Simulation summary

r²SCAN+rVV10 predicts that NaCl-type americium monoantimonide has a mean atomic volume of 31.9 A^3/atom. As measured, AmSb (Fm-3m) has a volume of 30.37 Å³/atom (diffraction).